Computed values

compound  space group  system  functional  result  expt.
MoSeTe  #164  -  r²SCAN+D3(BJ)  calculated smallest direct gap 0.518 eV  -
ZnAc2O4  #139  -  r²SCANh  calculated smallest direct gap 4.241 eV  -
ordered YSc0.5In0.5N2  #25  -  revTPSS  calculated smallest direct gap 0.770 eV  -
wurtzite indium(III) phosphide  #186  shear strain of +1.5% between the [0001] and [1-100] directions  HSE06  calculated smallest direct gap 1.457 eV; hole mass (harmonic mean over directions) 0.222 m_e; energy relative to the unstrained cell 0.537 meV/atom; shear stress 0.445 GPa  InP (P63mc): band gap = 1.42 eV (nanostructure, 300 K, photoluminescence), hole mass = 0.25 m_e (nanostructure, in the basal plane, magneto-photoluminescence up to 29 T)
Zn6Se4TeS  #21  -  TPSSh  calculated smallest direct gap 2.076 eV  -
C20H28Se4  P-1  on the lattice of C20H28S4  HSE06+D3  calculated smallest direct gap 1.826 eV; hole mass (harmonic mean over directions) 1.193 m_e  -
Ta2Se5  #15  -  HSE06  calculated smallest direct gap 0.539 eV  -
tetragonal lanthanum vanadate  #141  uniaxial [100] strain of -1%  HSE06  calculated smallest direct gap 4.573 eV  -
Mg2Ta2O7  C2/m  -  B3LYP  calculated smallest direct gap 5.864 eV  -
Cs2PdO2  #71  -  r2SCAN  calculated smallest direct gap 1.234 eV  -
Mg4CdSnS6  #10  -  MS-PBEl  calculated smallest direct gap 2.265 eV  -
OsO4 (osmium(VIII) oxide)  #121  -  GW (G0W0@HSE06)  calculated smallest direct gap 7.154 eV  -
tetragonal CHN  I4mm  at 4 GPa  MGGAC  calculated smallest direct gap 6.944 eV  -
PdS2F6  #2  -  N12  calculated smallest direct gap 1.803 eV  -
hexagonal La2O3  P-3m1  +1.2% shear strain between [0001] and [1-100]  DD-PBE0  calculated smallest direct gap 5.824 eV  La2O3 (C-form, Ia-3): optical gap = 5.6 eV (film, onset of strong absorption, UV absorption edge)
CH6BF4N3  #160  at 4 gigapascals  HISS  calculated smallest direct gap 8.251 eV; hole mass (harmonic mean over directions) 2.791 m_e  CH6BF4N3 (R3m) at ambient pressure: optical gap = 6.42 eV (UV transmission cut-off edge)